First-principles data

[revPBE] Ti-W-Ni compound TiWNi₂ (P4/mmm, no. 123) (remark: doubtful): magnetic moment = 0.00 μB/atom
[HSE03] Cs2Ni2Cl3I3 (Cm), spins alternating (001) planes: magnetic moment = 0.00 μB/atom
[AM05] ordered FeSe₀.₇₅Te₀.₂₅ (Pmm2, no. 25), (001) in-plane biaxial strain of +2%: magnetic moment = 1.01 μB/atom
[DFT-PBE] FeBiLaScO₆ (R3, no. 146), (0001) in-plane biaxial strain of +1.6%: magnetic moment = 0.50 μB/atom
[LDA+U] Sr2NiMoO6 (I4/m): magnetic moment = 0.20 μB/atom
[PBE+U] cesium potassium iron oxide (Cs₅KFe₂O₅) (Cm, no. 8): magnetic moment = 0.00 μB/atom
[RPBE] MnAl (Pm-3m) (remark: not the ground state): magnetic moment = 0.00 μB/atom
[DFT-HSE06] potassium lanthanum chromium oxide (KLaCr₂O₆) (P4/mmm, no. 123), at p = 2 GPa: magnetic moment = 0.40 μB/atom
[DFT-PBEsol] HfVCN (P4/mmm, no. 123), in the TiHfCN lattice (remark: doubtful): magnetic moment = 0.01 μB/atom
[DFT-PBE] silver chromium hafnium sulfide (AgCrHfS₄) (P2/m, no. 10), +1.6% uniaxial deformation along [100]: magnetic moment = 0.43 μB/atom
[DFT-PBE] CdMn3Te4 (P-3m1), +3% uniaxial strain along [11-20], other dimensions held (remark: not the ground state): magnetic moment = 1.62 μB/atom
[LDA+U] Sr3ZrTiRuO9 (P3m1), -2.4% uniaxial strain along [0001]: magnetic moment = 0.13 μB/atom
[DFT-PBE] mercury manganese sulfide (HgMnS₂) (Cm, no. 8), (001) in-plane biaxial strain of -0.8%: magnetic moment = 0.00 μB/atom
[DFT-PBEsol] Cu-Co compound CuCo₂ (P-3m1, no. 164): magnetic moment = 1.05 μB/atom
[PBE+U] cadmium copper manganese oxide (CdCuMnO₄) (Cmcm, no. 63): magnetic moment = 0.29 μB/atom
[DFT-PBEsol] CsMn2P2 (I4/mmm), -0.8% biaxial strain in the (001) plane: magnetic moment = 0.70 μB/atom
[DFT-PBE] Hf-Mn-Sn compound HfMn₆Sn₆ (P6/mmm, no. 191), ε_biax = +1.5% in the (0001) plane, all other strains zero: magnetic moment = 1.03 μB/atom
[DFT-PBE] manganese gallium nitride (Mn₃GaN) (P4/mmm, no. 123) (remark: not the ground state): magnetic moment = 0.00 μB/atom
[DFT-PBEsol] Fe-Co-Pt-Ni compound Fe₅CoPtNi (P4/mmm, no. 123), -1.6% uniaxial deformation along [010]: magnetic moment = 1.91 μB/atom
[DFT-PBE] Ni (I4/mmm): magnetic moment = 0.62 μB/atom [expt.: Ni (fcc, Fm-3m): saturation moment per atom = 0.6 μB]
[LAK] Nb2TiMoO8 (Pmmm): magnetic moment = 0.24 μB/atom
[BLYP] copper fluoride (CuF₂), sheet: magnetic moment = 0.33 μB/atom
[PBE+U] silver zinc manganese oxide (Ag₂ZnMn₃O₈) (R-3m, no. 166): magnetic moment = 0.64 μB/atom
[DFT-PBEsol] magnesium gadolinium germanide (MgGd₂Ge₂) (P4/mbm, no. 127), (100) in-plane biaxial strain of -0.5%: magnetic moment = 2.83 μB/atom
[LAK] HfVO4 (I-4m2), spins ferromagnetic: magnetic moment = 0.17 μB/atom
[DFT-PBEsol] Ir-Co-Al compound IrCoAl₂ (P4/mmm, no. 123), +0.8% uniaxial deformation along [100]: magnetic moment = 0.05 μB/atom
[DFT-r2SCAN] Na2MnVF7 (Imma): magnetic moment = 0.64 μB/atom
[PBE+D3(BJ)] ReSTe (P-6m2, no. 187): magnetic moment = 0.05 μB/atom
[DFT-PBE] La-Fe-Co compound La₂Fe₁₅Co₂ (R-3m, no. 166): magnetic moment = 2.04 μB/atom
[DFT-r2SCAN] NaCoNiF6 (P42nm): magnetic moment = 0.22 μB/atom
[DFT-PBE] zinc nickel cadmium fluoride (ZnNiCd₂F₈) (Immm, no. 71): magnetic moment = 0.17 μB/atom
[LDA (VWN)] L10 PtFe (P4/mmm, no. 123), (001) in-plane biaxial strain of +0.5%: magnetic moment = 1.58 μB/atom [expt.: unstrained PtFe (P4/mmm): net moment = 1.7 μB/atom]